Calculated properties

compound, space group, case, method, result, measured
Al₃P₂As, I-4m2, -, PBE+D3(BJ), "elastic constant C33 122.4 GPa; elastic constant C44 58.23 GPa; Poisson's ratio νH in the Hill approximation 0.273; empirical Vickers hardness estimate 6.736 GPa; speed of sound (longitudinal, polycrystalline) 7.070 km/s; transverse elastic wave velocity in the polycrystal 3.952 km/s", -
wurtzite AlN, P6₃mc, -, PBEsol, "elastic constant C33 355.6 GPa; elastic constant C44 111.8 GPa; Poisson's ratio νH in the Hill approximation 0.253; empirical Vickers hardness estimate 18.09 GPa; speed of sound (longitudinal, polycrystalline) 10.55 km/s; transverse elastic wave velocity in the polycrystal 6.069 km/s", "C33 395 GPa (wurtzite), C44 125 GPa, Poisson's ratio 0.25 (ceramic, 298 K), Vickers hardness 1230 kgf/mm² (wurtzite), longitudinal speed of sound 10500 m/s (ceramic), transverse speed of sound 6360 m/s"
Cu₂AlGaO₄ (copper aluminum gallium oxide), P-3m1, -, PBE, "elastic constant C33 486.0 GPa; elastic constant C44 34.88 GPa; Poisson's ratio νH in the Hill approximation 0.312; speed of sound (longitudinal, polycrystalline) 6.720 km/s; transverse elastic wave velocity in the polycrystal 3.511 km/s; θD from elastic constants 529.0 K", -
CuAu-ordered Ga₂PAs, -, -, PBEsol, "elastic constant C33 121.1 GPa; elastic constant C44 60.64 GPa; Poisson's ratio νH in the Hill approximation 0.242; empirical Vickers hardness estimate 7.246 GPa; speed of sound (longitudinal, polycrystalline) 5.431 km/s; transverse elastic wave velocity in the polycrystal 3.170 km/s", -
SnSi₅ (tin silicide), I-4m2, -, PBEsol, elastic constant C33 133.8 GPa; elastic constant C44 60.68 GPa, -
Cd₂SSe, P3m1, -, LDA, "elastic constant C33 95.96 GPa; elastic constant C44 13.23 GPa; Poisson's ratio νH in the Hill approximation 0.385; speed of sound (longitudinal, polycrystalline) 3.960 km/s; transverse elastic wave velocity in the polycrystal 1.710 km/s; θD from elastic constants 194.8 K", -
Mg₂SeTe, R3m, -, WC, "elastic constant C33 65.53 GPa; elastic constant C44 10.52 GPa; Poisson's ratio νH in the Hill approximation 0.359; speed of sound (longitudinal, polycrystalline) 4.087 km/s; transverse elastic wave velocity in the polycrystal 1.915 km/s; θD from elastic constants 205.9 K", -
BaPbHf₂O₆ (barium lead hafnium oxide), P4/mmm, -, PBEsol, "elastic constant C33 345.2 GPa; elastic constant C44 77.45 GPa; Poisson's ratio νH in the Hill approximation 0.267; speed of sound (longitudinal, polycrystalline) 5.668 km/s; transverse elastic wave velocity in the polycrystal 3.198 km/s; θD from elastic constants 437.6 K", -
W₂SeTe₃, P3m1, -, rev-vdW-DF2, elastic constant C33 46.20 GPa; elastic constant C44 15.99 GPa; Poisson's ratio νH in the Hill approximation 0.206, -
alpha-cristobalite-like CO2, P41212, -, PBEsol, "elastic constant C33 215.4 GPa; elastic constant C44 194.2 GPa; Poisson's ratio νH in the Hill approximation 0.112; speed of sound (longitudinal, polycrystalline) 9.901 km/s; transverse elastic wave velocity in the polycrystal 6.544 km/s; θD from elastic constants 1086 K", "CO2 (Pa-3): Poisson's ratio 0.26 (80 K), longitudinal speed of sound 2.9 km/s (80 K, sound velocity measurement by Yamashita and Kato), transverse speed of sound 1.65 km/s (80 K, sound velocity measurement by Yamashita and Kato); CO2 (solid, Pa-3): Debye temperature 140 K (calorimetric, from low-temperature heat capacity)"
Sc₂PBr₃, P4/mmm, -, BLYP, "elastic constant C33 145.4 GPa; elastic constant C44 16.52 GPa; Poisson's ratio νH in the Hill approximation 0.259; speed of sound (longitudinal, polycrystalline) 4.910 km/s; transverse elastic wave velocity in the polycrystal 2.802 km/s; θD from elastic constants 310.1 K", -
ScGa₂AlO₆ (scandium gallium aluminum oxide), R3, -, PBE, "elastic constant C33 298.6 GPa; elastic constant C44 77.45 GPa; Poisson's ratio νH in the Hill approximation 0.302; speed of sound (longitudinal, polycrystalline) 7.827 km/s; transverse elastic wave velocity in the polycrystal 4.171 km/s; θD from elastic constants 640.8 K", -
Ba₂SnZrO₆ (barium tin zirconium oxide), P4/mmm, -, PBEsol+U, "elastic constant C33 308.1 GPa; elastic constant C44 89.32 GPa; Poisson's ratio νH in the Hill approximation 0.245; speed of sound (longitudinal, polycrystalline) 6.527 km/s; transverse elastic wave velocity in the polycrystal 3.792 km/s; θD from elastic constants 516.0 K", -
SrMg2P2, P-3m1, -, r2SCAN, elastic constant C33 109.4 GPa; elastic constant C44 49.35 GPa, -
Sn₃N₄ (tin nitride), P31c, -, PBEsol, "elastic constant C33 185.3 GPa; elastic constant C44 42.42 GPa; Poisson's ratio νH in the Hill approximation 0.335; empirical Vickers hardness estimate 6.641 GPa; speed of sound (longitudinal, polycrystalline) 5.529 km/s; transverse elastic wave velocity in the polycrystal 2.756 km/s", Sn3N4 (Fd-3m): Vickers hardness 11 GPa (load 1 N)
Pb₂CdSeTe₂, P-3m1, -, PBE, "elastic constant C33 62.78 GPa; elastic constant C44 18.75 GPa; Poisson's ratio νH in the Hill approximation 0.326; speed of sound (longitudinal, polycrystalline) 2.966 km/s; transverse elastic wave velocity in the polycrystal 1.509 km/s; θD from elastic constants 159.8 K", -
wurtzite AlP, -, -, PBEsol, "elastic constant C33 172.3 GPa; elastic constant C44 36.15 GPa; Poisson's ratio νH in the Hill approximation 0.282; empirical Vickers hardness estimate 6.692 GPa; speed of sound (longitudinal, polycrystalline) 7.872 km/s; transverse elastic wave velocity in the polycrystal 4.338 km/s", AlP (F-43m): microindentation hardness 5.5 GPa
NaLiLa₂Se₄ (sodium lithium lanthanum selenide), P4/mmm, -, PBE, elastic constant C33 150.1 GPa; elastic constant C44 16.55 GPa; mh* (harmonic average over directions) 0.855 m0, -
Al4Sb3As, P3m1, -, PBE, elastic constant C33 111.8 GPa; elastic constant C44 24.30 GPa, -
TiSiC₂, P3m1, -, PBE, "elastic constant C33 326.8 GPa; elastic constant C44 45.57 GPa; Poisson's ratio νH in the Hill approximation 0.313; speed of sound (longitudinal, polycrystalline) 9.000 km/s; transverse elastic wave velocity in the polycrystal 4.697 km/s; θD from elastic constants 686.6 K", -
GaAl₃O₆ (gallium aluminum oxide), R-3, -, PBEsol, "elastic constant C33 323.9 GPa; elastic constant C44 86.07 GPa; Poisson's ratio νH in the Hill approximation 0.245; speed of sound (longitudinal, polycrystalline) 8.931 km/s; transverse elastic wave velocity in the polycrystal 5.188 km/s; θD from elastic constants 813.9 K", -
YScInN₃ (yttrium scandium indium nitride), P3m1, -, PBE, elastic constant C33 325.6 GPa; elastic constant C44 78.53 GPa, -
AlInN₂ (aluminum indium nitride), P3m1, -, PBEsol, "elastic constant C33 333.0 GPa; elastic constant C44 62.37 GPa; Poisson's ratio νH in the Hill approximation 0.297; empirical Vickers hardness estimate 11.48 GPa; speed of sound (longitudinal, polycrystalline) 6.947 km/s; transverse elastic wave velocity in the polycrystal 3.731 km/s", -
CdMgTe2, P3m1, -, PBEsol, "elastic constant C33 62.98 GPa; elastic constant C44 10.39 GPa; Poisson's ratio νH in the Hill approximation 0.357; speed of sound (longitudinal, polycrystalline) 3.385 km/s; transverse elastic wave velocity in the polycrystal 1.596 km/s; θD from elastic constants 165.4 K", -
Ba3Sn2O7, I4/mmm, -, r2SCAN, "elastic constant C33 220.9 GPa; elastic constant C44 56.05 GPa; Poisson's ratio νH in the Hill approximation 0.269; speed of sound (longitudinal, polycrystalline) 5.638 km/s; transverse elastic wave velocity in the polycrystal 3.171 km/s; θD from elastic constants 421.6 K", -
GaAlN₂ (gallium aluminum nitride), P3m1, same cell size and shape as InAlN₂, PBE, "elastic constant C33 203.4 GPa; elastic constant C44 83.07 GPa; Poisson's ratio νH in the Hill approximation 0.082; speed of sound (longitudinal, polycrystalline) 7.251 km/s; transverse elastic wave velocity in the polycrystal 4.892 km/s; θD from elastic constants 671.7 K", -
CsKMgSe2, P-4m2, -, PBEsol, "elastic constant C33 45.56 GPa; elastic constant C44 7.06 GPa; Poisson's ratio νH in the Hill approximation 0.344; speed of sound (longitudinal, polycrystalline) 3.251 km/s; transverse elastic wave velocity in the polycrystal 1.585 km/s; θD from elastic constants 164.5 K", -
2H-WS₂, -, -, rev-vdW-DF2, elastic constant C33 52.13 GPa; elastic constant C44 17.43 GPa; Poisson's ratio νH in the Hill approximation 0.206, -
Li₂ClF, P4/mmm, -, LDA, "elastic constant C33 111.8 GPa; elastic constant C44 30.99 GPa; Poisson's ratio νH in the Hill approximation 0.222; speed of sound (longitudinal, polycrystalline) 6.514 km/s; transverse elastic wave velocity in the polycrystal 3.896 km/s; θD from elastic constants 559.3 K", -
InAl3Sb4, P-4m2, on the lattice of GaAl3Sb4, LDA, elastic constant C33 89.05 GPa; elastic constant C44 35.62 GPa, -
hcp Cd, -, -, revPBE+D3(BJ), "elastic constant C33 58.44 GPa; elastic constant C44 13.80 GPa; Poisson's ratio νH in the Hill approximation 0.314; speed of sound (longitudinal, polycrystalline) 3.148 km/s; transverse elastic wave velocity in the polycrystal 1.638 km/s; θD from elastic constants 197.7 K", "C33 51.3 GPa (hcp, single crystal), C44 18.5 GPa (hcp, single crystal), Poisson's ratio 0.3 (polycrystal, 295 K), longitudinal speed of sound 2.78 km/s (plate (bulk) velocity), transverse speed of sound 1.5 km/s (polycrystal, 293 K), Debye temperature 165 K (calorimetric, heat capacity fit)"
GaAlAsSb, P3m1, -, LDA, elastic constant C33 135.4 GPa; elastic constant C44 27.93 GPa, -